K2Mg(CO3)2 in R-3m / optB86b-vdW / elastic modulus C33: 63.8 GPa / elastic modulus C44: 8.7 GPa / elastic modulus C66: 60.1 GPa
HgTe in F-43m / vdW-DF-cx / elastic modulus C33: 49.1 GPa / elastic modulus C44: 18.4 GPa / elastic modulus C66: 18.4 GPa; vs observed: C44 = 21.16 GPa (single crystal, 290 K, ultrasonic)
α-spodumene (AlLiSi2O6) / optB86b-vdW / elastic modulus C33: 267 GPa / elastic modulus C44: 95.9 GPa / elastic modulus C66: 79.2 GPa
scheelite-type ZrGeO4 / BEEF-vdW / elastic modulus C33: 265 GPa / elastic modulus C44: 65.9 GPa / elastic modulus C66: 99.1 GPa
L10 IrNb / B3LYP / elastic modulus C33: 461 GPa / elastic modulus C44: 111 GPa / elastic modulus C66: 43.6 GPa
filled skutterudite Fe4LaSb12 / BLYP / elastic modulus C33: 150 GPa / elastic modulus C44: 40.9 GPa / elastic modulus C66: 40.9 GPa
Cr2Ca3Si3O12 in Ia-3d / vdW-DF2 / elastic modulus C33: 270 GPa / elastic modulus C44: 77.1 GPa / elastic modulus C66: 77.1 GPa; vs observed: C44 = 84 GPa (uvarovite, garnet, single crystal, 298 K)
CuCrO2 in R-3m / vdW-DF2 / elastic modulus C33: 388 GPa / elastic modulus C44: 33.7 GPa / elastic modulus C66: 66.2 GPa; vs observed: C33 = 470 GPa (experimental value quoted from Aktas et al.)
hcp Tc / revPBE / elastic modulus C33: 531 GPa / elastic modulus C44: 116 GPa / elastic modulus C66: 124 GPa
GdFeO3 in Pnma / RPBE / elastic modulus C33: 246 GPa / elastic modulus C44: 70.0 GPa / elastic modulus C66: 92.8 GPa
SnNb2C MAX phase / vdW-DF3-opt2 / elastic modulus C33: 263 GPa / elastic modulus C44: 106 GPa / elastic modulus C66: 80.3 GPa
braunite (Mn7SiO12) / HSE06+D3 (remark: D3 may have made this false; near a switch in D3) / elastic modulus C33: 337 GPa / elastic modulus C44: 84.9 GPa / elastic modulus C66: 61.9 GPa
zircon-type VGdO4 / optB86b-vdW / elastic modulus C33: 296 GPa / elastic modulus C44: 42.7 GPa / elastic modulus C66: 13.3 GPa
HfGeO4 in I41/a / DFT-PBEsol / elastic modulus C33: 338 GPa / elastic modulus C44: 77.5 GPa / elastic modulus C66: 96.9 GPa
BaV2O6·H2O in P212121 / r²SCAN+rVV10 / elastic modulus C33: 36.7 GPa / elastic modulus C44: 20.4 GPa / elastic modulus C66: 27.9 GPa
monoclinic ZrO2 in P21/c / rev-vdW-DF2 / elastic modulus C33: 220 GPa / elastic modulus C44: 84.7 GPa / elastic modulus C66: 127 GPa